First-principles data

Formula & Space group & Theory & Mean atomic volume [Å³/atom] & experiment \\
\hline
Mg$_3$Ag$_5$In & #193 & DFT-r2SCAN & 18.4 & - \\
Tl$_4$SrBr$_6$ & #167 & r2SCAN+rVV10 & 34.6 & - \\
Ba$_7$Cu$_3$ & #186 & DFT-r2SCAN & 44.3 & - \\
Cs$_2$NaLuI$_6$ & #225 & r2SCAN+rVV10 & 43.4 & - \\
Tl$_2$MoBr$_6$ & #87 & r2SCAN+U+rVV10 & 30.2 & - \\
BeGa2Te4 & I-4 & r2SCAN+rVV10 & 28.3 & - \\
Zn3V2Si4O14 & C2/c & r2SCAN+U & 11.2 & - \\
Mg$_2$Pt$_3$Ge$_2$ & #160 & DFT-r2SCAN & 16.6 & - \\
pyrochlore Eu$_2$Ru$_2$O$_7$ & - & DFT-r2SCAN & 12.4 & - \\
LaMgMnGe$_2$ & #119 & DFT-r2SCAN & 20.9 & - \\
RbFeP3O9 & P1 & r2SCAN+U & 16.0 & - \\
Ca$_5$Rh$_{19}$P$_{12}$ & #189 & DFT-r2SCAN & 14.9 & volume 14.81 Å³/atom (diffraction) \\